DFT results

We ran revPBE on rock-salt SrSe [Fm-3m] and found that its highest phonon at Γ with LO-TO splitting is 189 cm⁻¹ and its LO phonon at Γ is 189 cm⁻¹. Experiment gives it a zone-centre LO phonon of 201 cm⁻¹. When La$_{10}$OSe$_{14}$ [I4$_{1}$/acd] is calculated with rVV10, the volume is 27.7 Å³ per atom. In experiments on La10OSe14 (I41/acd), the volume is 26.70 Å³/atom (293 K, diffraction). When NiTa2O6 [P42/mnm] is calculated with revPBE (remark: in its own antiferromagnetic order), the net magnetic moment is 0.00 μB per atom. We ran rev-vdW-DF2 on CuAs$_{2}$O$_{4}$ [P4$_{2}$/mbc] and found that its isotropic shear modulus is 12.1 GPa, its isotropic Young's modulus is 32.2 GPa, its isotropic Poisson's ratio is 0.332, its elastic constant C11 is 31.5 GPa, its elastic constant C12 is 26.4 GPa and its elastic constant C13 is 16.9 GPa. We ran MS2 on cubic Hf$_{3}$N$_{4}$ and found that its lattice constant a is 6.655 Å. As measured, Hf3N4 (I-43d) has a = 6.702 Å (powder). When Ti2CS [P63/mmc] is calculated with vdW-DF2, the longitudinal speed of sound is 8.35 km/s, the transverse speed of sound is 5.07 km/s and the Debye temperature is 703 K. When Ti2CS (P63/mmc) is measured, the longitudinal speed of sound is 8200 m/s, or 8.2 km/s (polycrystal), the transverse speed of sound is 5248 m/s (polycrystal) and the Debye temperature is 611 K (211 MAX phase, calorimetric). When hexagonal GaN (with r2SCAN cell and atomic positions) is calculated with evGW0, the calculated band gap is 3.64 eV. Measurements on it find a band gap of 3.4 eV (wurtzite, at Γ). When BaMn2As2 [I4/mmm] is calculated with HSE06 hybrid DFT, the formation energy is -0.99 eV per atom. When Cd$_{4}$As$_{2}$Br$_{3}$ [Pa-3] is calculated with LAK, the volume is 30.5 Å³ per atom. When Cd4As2Br3 (Pa-3) is measured, the volume is 27.95 Å³/atom (150 K, diffraction). When ZrSe3 [P21/m] (on the r2SCAN+rVV10 structure) is calculated with PBEsol with ACBN0's U's, the calculated band gap is 0.89 eV. In the lab, it shows an optical gap of 1.2 eV (ZrSe3 type, optical absorption). We ran LAK on Rh$_{3}$Th [Pm-3m] and found that its volume is 18.2 Å³ per atom. When it is measured, the volume is 17.82 Å³/atom (diffraction). We ran DFT-LDA on rock-salt MgS and found that its elastic constant C33 is 164 GPa, its elastic constant C44 is 57.0 GPa and its elastic constant C66 is 57.0 GPa. We ran MS2 on cubic Rb$_{2}$TeBr$_{6}$ and found that its volume is 35.7 Å³ per atom. When PbCsI$_{2}$Br [Pnma] (geometry from r2SCAN plus rVV10 nonlocal correlation) is calculated with G₀W₀@PBE, the calculated band gap is 2.99 eV. We ran RPBE on Ni$_{3}$B [Pnma] and found that its volume is 9.7 Å³ per atom. As measured, it has a volume of 9.48 Å³/atom (293 K, diffraction). When bismuthinite (Bi$_{2}$S$_{3}$) is calculated with DFT (PBEsol), the formation energy is -0.40 eV per atom. When it is measured, the formation enthalpy is -143.1 kJ/mol (orthorhombic, 298 K). When TeCl$_{4}$ [C2/c] is calculated with DFT (PBEsol), the formation energy is -0.68 eV per atom. As measured, it has a formation enthalpy of -77.2 kcal/mol (298 K). We ran DFT (PBE) on rock-salt PbTe [Fm-3m] (remark: without LO-TO splitting) and found that its highest zone-center phonon frequency is 24 cm⁻¹. Experimentally, it has a highest zone-centre phonon of 31.69 cm⁻¹ (300 K, zone-centre TO phonon). When pseudo-hollandite Cr$_{5}$TlSe$_{8}$ is calculated with BLYP (remark: in its own antiferromagnetic order), the net magnetic moment is 0.00 μB per atom. When perite (BiPbO$_{2}$Cl) (with r2SCAN cell and atomic positions) is calculated with TASK, the calculated band gap is 3.48 eV. As measured, it has an optical gap of 2.45 eV (at an unstated temperature, by diffuse reflectance, on a powder). When PtSe$_{2}$ [P-3m1] is calculated with r2SCAN meta-GGA, the volume is 23.3 Å³ per atom. Measurements on it find a volume of 20.18 Å³/atom (diffraction). We ran RPBE on V$_{2}$Ag$_{4}$O$_{7}$ [Pbca] (remark: it relaxed far from the starting structure) and found that its volume is 19.6 Å³ per atom. We ran LAK on Mo$_{2}$BC [Cmcm] and found that its lattice constant a is 3.121 Å, its lattice constant b is 17.532 Å and its lattice constant c is 3.086 Å. When BaAl4Se7 [Pc] (on the r2SCAN+rVV10 structure) is calculated with r2SCANh, the calculated band gap is 3.48 eV.